Calculated properties

Task: estimate the r2SCAN result for Ni3Zn2Al2 (R-3m).
Answer: per-atom electron population of the occupied Ni(3d) states 9.0, DOS-weighted average of E − E_F over occupied Ni 3d states -2.07 eV, per-atom electron population of the occupied Zn(3d) states 10, DOS-weighted average of E − E_F over occupied Zn 3d states -7.19 eV, per-atom electron population of the occupied Al(3p) states 2.6 and DOS-weighted average of E − E_F over occupied Al 3p states -4.00 eV

Q: What does r2SCAN give for LaAg4Sn (F-43m)?
A: The mean atoms-in-molecules (AIM) basin volume for La is 22.3 Å³, the mean atoms-in-molecules (AIM) basin volume for Ag is 19.8 Å³ and the mean atoms-in-molecules (AIM) basin volume for Sn is 27.9 Å³.

Task: estimate the r2SCAN result for ordered Ba0.5Sr0.5Pd2In (P-6m2).
Answer: unscreened intraband plasma energy 5.12 eV, minimum unscreened ħω_p over polarizations 2.84 eV, lowest plasmon energy 9.19 eV, plasmonic quality factor −ε_1/ε_2 at 633 nm 0.47, solar absorptivity of the opaque material 38 % and T_lum (film thickness 10 nm) 49 %

Q: What does r2SCAN give for intermetallic HoCu4In (F-43m)?
A: The Ho 5d partial density of states at the Fermi level per eV per Ho atom is 0.083, the Cu 3d partial density of states at the Fermi level per eV per Cu atom is 0.015, the In 5s partial density of states at the Fermi level per eV per In atom is 0.00 and the In 5p partial density of states at the Fermi level per eV per In atom is 0.12.

Task: estimate the r²SCAN+U+rVV10 result for silver iron chloride (AgFe2Cl6) (C2).
Answer: avg. Bader charge (Ag) 0.67 e, avg. Bader charge (Fe) 1.45 e and avg. Bader charge (Cl) -0.60 e

Q: What does r2SCAN give for lithium magnesium hafnium selenide (Li2MgHfSe4) (P2/m)?
A: The mean atoms-in-molecules (AIM) basin volume for Li is 3.9 Å³, the mean atoms-in-molecules (AIM) basin volume for Mg is 6.0 Å³, the mean atoms-in-molecules (AIM) basin volume for Hf is 13.2 Å³ and the mean atoms-in-molecules (AIM) basin volume for Se is 34.3 Å³.

Task: estimate the r2SCAN result for Ca9Ge3N2 (P-3m1).
Answer: worst-axis ρ_0λ 45.9 ×10⁻¹⁶ Ω m² and transport spin polarisation -9 %

Q: What does r2SCAN give for intermetallic TaPd2Pt8 (C2/m)?
A: The worst-axis ρ_0λ is 15.5 ×10⁻¹⁶ Ω m².

Task: estimate the r2SCAN result for scandium platinum silicide (ScPt2Si3) (C2/m).
Answer: L* (CIELAB colour) 74, CIELAB a* (+ red, − green) -1, b* 0.00 and CIELAB chroma C* 1

Task: estimate the r2SCAN result for Rb2TaPo3O12 (R-3m).
Answer: plasma frequency ω_p 1.61 eV, rms Fermi velocity ⟨v_F²⟩^(1/2) 3.15 ×10⁵ m/s, ρ_0λ product 61.8 ×10⁻¹⁶ Ω m², ħω_p,min 1.54 eV, largest principal plasma frequency 1.75 eV and figure of merit ρλ along the optimal transport axis 46.6 ×10⁻¹⁶ Ω m²

Q: What does r2SCAN give for rubidium cadmium uranium oxide (Rb4CdU3O12) (Im-3m)?
A: The per-atom electron population of the occupied U(5f) states is 2.5, the centroid of the occupied U 5f PDOS (E_VBM = 0) is -1.84 eV, the per-atom electron population of the occupied O(2p) states is 4.7 and the centroid of the occupied O 2p PDOS (E_VBM = 0) is -1.94 eV.

Task: estimate the r2SCAN result for Gd2AgAl3 (R-3m).
Answer: Gd 5d partial density of states at the Fermi level per eV per Gd atom 0.81, Gd 4f partial density of states at the Fermi level per eV per Gd atom 0.036, Ag 4d partial density of states at the Fermi level per eV per Ag atom 0.069 and Al 3p partial density of states at the Fermi level per eV per Al atom 0.25

Q: What does r2SCAN give for intermetallic Ca3Zn2Ga (P4/mmm)?
A: The principal EFG component V_zz at the Zn site is 1.15 ×10²¹ V/m², the Zn quadrupolar asymmetry parameter η_Q is 0.00, the size of the Zn NMR quadrupolar coupling C_Q is 3.38 MHz, the maximum zinc nuclear quadrupole resonance (NQR) frequency is 1.01 MHz, the principal EFG component V_zz at the Ga site is -2.80 ×10²¹ V/m² and the Ga quadrupolar asymmetry parameter η_Q is 0.00.

Q: What does r2SCAN give for intermetallic K14Cd9Tl21 (P-62m)?
A: The formation energy is -0.18 eV/atom.

Q: What does r2SCAN give for intermetallic Ta4CrRu3 (P4/mmm)?
A: The formation energy is -0.31 eV/atom.

Task: estimate the r²SCAN+rVV10 result for C5H6N2O5 (P-1).
Answer: mean atomic volume 8.8 Å3/atom
When it is measured, the volume is 9.51 Å³/atom (298 K, diffraction).

Q: What does r2SCAN give for intermetallic Ba2SrCaAu (P4/mmm)?
A: The real part ε_1 of the complex permittivity for 633 nm light is -8.4 and the dielectric loss factor ε″ at 633 nm wavelength is 4.5.

Q: What does r²SCAN+U give for Bi2ZnCrO6 (Cm)?
A: The elastic stiffness constant C11 is 173 GPa, the elastic stiffness constant C12 is 90.3 GPa, the elastic stiffness constant C13 is 66.8 GPa, the elastic stiffness constant C22 is 172 GPa, the elastic stiffness constant C23 is 71.9 GPa and the elastic stiffness constant C33 is 95.5 GPa.

Task: estimate the r²SCAN+rVV10 result for silver indium aluminum telluride (AgInAl4Te8) (C2).
Answer: theoretical minimum direct band gap 0.84 eV and theoretical E_gap with SO coupling 0.67 eV

Q: What does r2SCAN give for Mg4Ir7Sb6 (Im-3m)?
A: The interband ε_2 at 0.5 eV is 23, the interband ε_2 at 0.75 eV is 17, the interband ε_2 at 1 eV is 23, the interband ε_2 at 1.25 eV is 14, the interband ε_2 at 1.5 eV is 16 and the interband ε_2 at 2 eV is 21.

Q: What does r2SCAN give for intermetallic Sc2Zr2Ir3 (R-3m)?
A: The density of states at the Fermi energy is 0.38 per eV per atom.

Q: What does r2SCAN give for scandium manganese aluminum boride (Sc2Mn5AlB2) (P4/mbm)?
A: The mean atoms-in-molecules (AIM) basin volume for Sc is 10.5 Å³, the mean atoms-in-molecules (AIM) basin volume for Mn is 14.4 Å³, the mean atoms-in-molecules (AIM) basin volume for Al is 14.4 Å³ and the mean atoms-in-molecules (AIM) basin volume for B is 11.3 Å³.

Task: estimate the r2SCAN result for hafnium niobium silicide (HfNb2Si2) (P4/mbm).
Answer: per-atom electron population of the occupied Hf(5d) states 3.0, DOS-weighted average of E − E_F over occupied Hf 5d states -2.53 eV, per-atom electron population of the occupied Nb(4d) states 4.5, DOS-weighted average of E − E_F over occupied Nb 4d states -2.70 eV, per-atom electron population of the occupied Si(3p) states 2.8 and DOS-weighted average of E − E_F over occupied Si 3p states -4.06 eV

Task: estimate the r2SCAN result for intermetallic Ni5Cu5Zn2 (C2/m).
Answer: interband ε_2 at 3 eV 11 and interband ε_2 at 5 eV 8.7